When an O atom (bonded to 1 In and 2 Ga; to 2 In and 2 Ga without the defect; 2.99 Å from the defect) at an O vacancy holding two H (charge +2; as one H on metal and a hydroxyl; the missing O was bonded to 1 In, 1 Ga and 2 Zn; nearest metals Zn at 1.8 Å, Zn at 2.0 Å, Ga at 2.2 Å, In at 2.9 Å and Zn at 3.3 Å) in a-In–Ga–Zn–O with cation ratio In:Ga:Zn = 2:1:2 is calculated with r2SCAN (remark: such values missed their lab check; a learned potential made the glass), the quadrupole coupling C_Q of ¹⁷O is 4.90 MHz and the field-gradient asymmetry η is 0.32.
When *CH3C(CH2)CC(CH2)CH3 → *CH3C(CH)CC(CH2)CH3 + *H over Ru(10-11) is calculated with RPBE//rev-vdW-DF2 (remark: not checked against measurements), the reaction energy (each species adsorbed separately) is -0.45 eV.
We ran rev-vdW-DF2//r2SCAN+rVV10 on the reaction B2H6 → H* + B2H5* (dissociative adsorption) on uncovered Rh(111) surface (0.99 nm² surface cell) (remark: not checked against measurements; its electronic state is in doubt; other bonds change too; r2SCAN+rVV10's magnetism here may be an artefact) and found that its reaction energy (from the separated reactants to the product) is -1.69 eV.
We ran ωB97X-D3(BJ) on gaseous Ga(NH3) (name: amminegallium) and found that its zero-point energy is 0.974 eV, its lowest harmonic wavenumber is 181 cm-1 and its highest harmonic wavenumber is 3636 cm-1.
When hexagonal Ta2N (P-31m, No. 162) is calculated with RPBE//rev-vdW-DF2 (remark: not checked against measurements), the energy of formation is -0.79 eV/atom. In experiments on it, the formation enthalpy is -270.7 kJ/mol (298.15 K, combustion bomb calorimetry).
When RuO4 adsorbed on a full inhibitor layer of pivalic acid (bound by tBuCOOH + OH* → C5H9O2* + H2O; 0.7 per nm²) on methylated amorphous SiO2 with 2.8 Si-CH3/nm² and 1.4 OH/nm² (model of SiOCH) (1.45 nm² surface unit cell, gas-phase pressure of 10 Pa) is calculated with transition-state theory on optB88-vdW//r2SCAN+rVV10 (remark: not checked against measurements; one patch of a glass that a learned potential made; the slab may have a lower form; with estimated vibrations), the log10 of the equilibrium fractional coverage by the intact molecule, ignoring reactions (250 °C) is -5.4.
When the deprotonation of [AuCl(H2O)3]²⁺ in water to give [AuCl(OH)(H2O)2]⁺ and H⁺ is calculated with DLPNO-CCSD(T)/CBS//B3LYP-D4 plus ωB97M-V/SMD solvation with no outer waters and a literature proton hydration energy (remark: the same calculation in ωB97M-V/SMD missed its lab check; the method's mean absolute error on like measurements is 4.4 log units), the pKa at 25 °C is -15.3.
We ran r2SCAN + a Boltzmann size-effect model on InCu4Ca (F-43m, No. 216) ((110) single crystal, transport along [1-10], fully diffuse surface scattering (p = 0)) (remark: not checked against measurements; its bulk resistivity comes from a calculation that missed its lab check) and found that its square-wire resistivity at 295 K (5 nm wide) is 37.2 μΩ cm, its square-wire resistivity at 295 K (10 nm wide) is 25.6 μΩ cm and its square-wire resistivity at 295 K (20 nm wide) is 19.8 μΩ cm.